{"compound": "NiAs-type magnesium telluride", "system": "sheared by +1.5% between the [1-100] and [11-20] axes", "method": "DFT-LDA", "remark": "without LO-TO splitting", "maximum zone-center phonon frequency (no LO-TO splitting) [cm^-1]": 310}
{"compound": "H6 Pd1 Pt1", "space_group": "R-3", "system": "-1.6% equibiaxial strain in (10-10)", "method": "HSE06 hybrid DFT", "remark": "without LO-TO splitting", "maximum zone-center phonon frequency (no LO-TO splitting) [cm^-1]": 2110}
{"compound": "AuAgCu", "space_group": "I4mm", "method": "PET-OMAD-S (machine-learned potential)", "remark": "without LO-TO splitting", "maximum zone-center phonon frequency (no LO-TO splitting) [cm^-1]": 200}
{"compound": "LaPt3Al2", "space_group": "P6/mmm", "system": "+6.75% shear strain between [0001] and [11-20]", "method": "DFT (PBEsol)", "remark": "without LO-TO splitting", "maximum zone-center phonon frequency (no LO-TO splitting) [cm^-1]": 393}
{"compound": "Au1 K2 Na1 O1", "space_group": "P4/mmm", "method": "SevenNet-l3i5+D3(BJ) (machine-learned potential)", "remark": "without LO-TO splitting", "maximum zone-center phonon frequency (no LO-TO splitting) [cm^-1]": 413}
{"compound": "Ga3 P2 Sb1", "space_group": "P3m1", "method": "DFT (PBEsol)", "remark": "without LO-TO splitting", "maximum zone-center phonon frequency (no LO-TO splitting) [cm^-1]": 357, "lab value": "Ga3 P2 Sb1 (alloy, F-43m): highest zone-centre phonon 335 cm⁻¹ (film, Raman scattering)"}
{"compound": "P2 Sc3 Se1", "space_group": "Immm", "system": "in the unit cell of Sc3As2Se", "method": "r2SCAN meta-GGA", "remark": "without LO-TO splitting", "maximum zone-center phonon frequency (no LO-TO splitting) [cm^-1]": 308}
{"compound": "Ba1 Bi1 O6 Sb1", "space_group": "P312", "system": "in the unit cell of BaBiAsO6", "method": "r²SCAN+D3(BJ)-ATM", "remark": "without LO-TO splitting", "maximum zone-center phonon frequency (no LO-TO splitting) [cm^-1]": 684}
{"compound": "Ba1 La2 Ru1", "space_group": "R3m", "method": "HSE06 hybrid DFT", "remark": "without LO-TO splitting", "maximum zone-center phonon frequency (no LO-TO splitting) [cm^-1]": 136}
{"compound": "GaAl4Sb5", "space_group": "I-4m2", "method": "PET-OMAD-S (machine-learned potential)", "remark": "without LO-TO splitting", "maximum zone-center phonon frequency (no LO-TO splitting) [cm^-1]": 338}
{"compound": "tetragonal potassium azide", "space_group": "I4/mcm", "system": "uniaxial ε_[100] = -3%, ε_⊥ = 0", "method": "r2SCAN meta-GGA", "remark": "without LO-TO splitting", "maximum zone-center phonon frequency (no LO-TO splitting) [cm^-1]": 2117, "lab value": "unstrained KN3 (I4/mcm): highest zone-centre phonon 2030 cm⁻¹ (powder, IR spectroscopy)"}
{"compound": "CuMgPtSb", "space_group": "F-43m", "method": "N12", "remark": "without LO-TO splitting", "maximum zone-center phonon frequency (no LO-TO splitting) [cm^-1]": 227}
{"compound": "beta-WB", "space_group": "Cmcm", "method": "HSE06 hybrid DFT", "remark": "without LO-TO splitting", "maximum zone-center phonon frequency (no LO-TO splitting) [cm^-1]": 671}
{"compound": "K2MgBrClI2", "space_group": "Immm", "method": "r²SCAN+D4", "remark": "without LO-TO splitting", "maximum zone-center phonon frequency (no LO-TO splitting) [cm^-1]": 283}
{"compound": "Heusler MnRh2Ge", "space_group": "Fm-3m", "method": "r2SCAN meta-GGA", "remark": "without LO-TO splitting", "maximum zone-center phonon frequency (no LO-TO splitting) [cm^-1]": 248}
{"compound": "K2 Mg3 P4 Pb1", "space_group": "C222", "method": "DFT (PBEsol)", "remark": "without LO-TO splitting", "maximum zone-center phonon frequency (no LO-TO splitting) [cm^-1]": 343}